Compound & Space group & lab value & Method & Result \\
\hline
CaNi2LiZn2 & P-3m1 & - & r2SCAN meta-GGA & theoretical density 5.023 g/cc; average nearest-neighbor distance 2.559 Å; cell length a 4.131 Å; unit-cell edge length c 6.604 Å; Li-site bond length averaged over the 12 nearest neighbours 2.677 Å \\
La2AsN & P4/mmm & - & DFT (PBEsol) & theoretical density 6.401 g/cc; average nearest-neighbor distance 2.871 Å; cell length a 4.060 Å; unit-cell edge length c 5.772 Å; La-site bond length averaged over the 6 nearest neighbours 2.876 Å \\
monoclinic AlO$_{4}$Ta & C2/m & a = 12.135, b = 3.776, c = 6.449 Å (database entry for the structure in Z. Anorg. Allg. Chem. 596, on the paper's own axes); AlO4Ta (alumotantite, Pbcn): density = 7.47 g/cm³ & r2SCAN meta-GGA & theoretical density 6.406 g/cc; average nearest-neighbor distance 1.863 Å; cell length a 12.13 Å; b-axis length 3.778 Å; unit-cell edge length c 6.457 Å; conventional-cell β 107.7 deg \\
tetragonal Al$_{4}$Ba$_{2}$Ca$_{2}$Ga$_{3}$In & I4mm & - & DFT (PBEsol) & theoretical density 4.289 g/cc; average nearest-neighbor distance 2.894 Å; cell length a 6.218 Å; unit-cell edge length c 15.76 Å; Ca-site bond length averaged over the 8 nearest neighbours 3.221 Å \\